Calculated properties

With r²SCAN+rVV10, we obtain for CdS in No. 87 a mean atomic volume of 29.8 Å^3/atom. Experimentally, CdS (F-43m) has a volume of 24.81 Å³/atom (diffraction).
With r2SCAN, we obtain for CePS4 in I41/acd a mean atomic volume of 24.7 Å^3/atom.
With r²SCAN+rVV10, we obtain for C4H14Al2N2O10P2 in No. 14 a mean atomic volume of 8.2 Å^3/atom. Measurements on it find a volume of 8.56 Å³/atom (293 K, diffraction).
With r²SCAN+rVV10, we obtain for Li2UAt6 in No. 162 a mean atomic volume of 38.9 Å^3/atom.